compound & symmetry & system & measured & theory & remark & result \\
\hline
ordered Zn0.5Cd0.5Ga2O4 & C2/m, monoclinic & - & - & PBEsol & - & V/N 10.8 Å³/atom \\
KAgF2 & P6_3/mmc, hexagonal & - & - & DD-RSH-CAM & - & calculated direct gap Eg,dir 7.426 eV \\
YSc2Ga3N6 & P-3m1, trigonal & - & - & r²SCAN+rVV10 & - & E_f -1.14 eV per atom \\
TiSnS4 & P3m1, trigonal & ε_biax = -3% in the (0001) plane & - & r²SCAN+D3(BJ) & - & calculated E_gap 0.38 eV \\
SnGe4C & I-4m2, tetragonal & - & - & r2SCAN & - & softest optical mode frequency at q = 0 (negative if unstable) 58.17 cm⁻¹ \\
ordered Ba0.5Sr0.5SnTe2 & P2/m, monoclinic & - & - & PBEsol & - & S-wave velocity of the polycrystalline material 1.928 km/s; elastic-constant Debye temperature TD 194.7 K \\
CaB2HfO6 & R-3c, rhombohedral & ε_biax = -2.4% in the (0001) plane & - & PBEsol & - & V/N 11.0 Å³/atom \\
FePtF6 & R-3 & - & - & PBEsol & - & softest optical mode frequency at q = 0 (negative if unstable) 110.5 cm⁻¹ \\
V4ReCu3As4 & I4mm, tetragonal & - & - & PET-MAD-S 1.6 (machine-learned potential) & - & B0 149 GPa \\
Hf2Mn3Ga & R-3m & +1% biaxial strain in the (0001) plane & - & HISS & without LO-TO splitting & top zone-centre optical mode 331 cm⁻¹ \\
Ti3GaC & Cmcm & -1.6% uniaxial strain along [001] & - & PBEsol & - & V/N 13.6 Å³/atom \\
KHg2AlS4 & I222, orthorhombic & - & - & r2SCAN & without LO-TO splitting & top zone-centre optical mode 433 cm⁻¹ \\
SnPtS4 & P3m1, trigonal & 1/1 SL & - & r²SCAN+D3(BJ) & - & theoretical density 5.816 g/cc; average distance from each atom to its closest neighbor 2.474 Å; cell parameter a 3.594 Å; lattice constant c 11.28 Å; average nearest-neighbor distance around Sn (CN = 6) 2.550 Å; average nearest-neighbor distance around Pt (CN = 6) 2.398 Å \\
NiAu2CuSn2 & Immm, orthorhombic & under an applied pressure of 8 GPa & - & PBEsol & without LO-TO splitting & top zone-centre optical mode 217 cm⁻¹ \\
AlBN2 & Pm, monoclinic & under uniaxial strain of +2% in the [100] direction, other dimensions fixed & - & GLLB-SC & - & calculated E_gap 3.45 eV \\
ordered In0.5Ga0.5N & P3m1, trigonal & uniaxially strained by -2% along [0001] & In0.5Ga0.5N (alloy, wurtzite, P63mc): band gap 1.75 eV (film, 295 K, optical absorption) & HSE06 & - & calculated E_gap 1.59 eV \\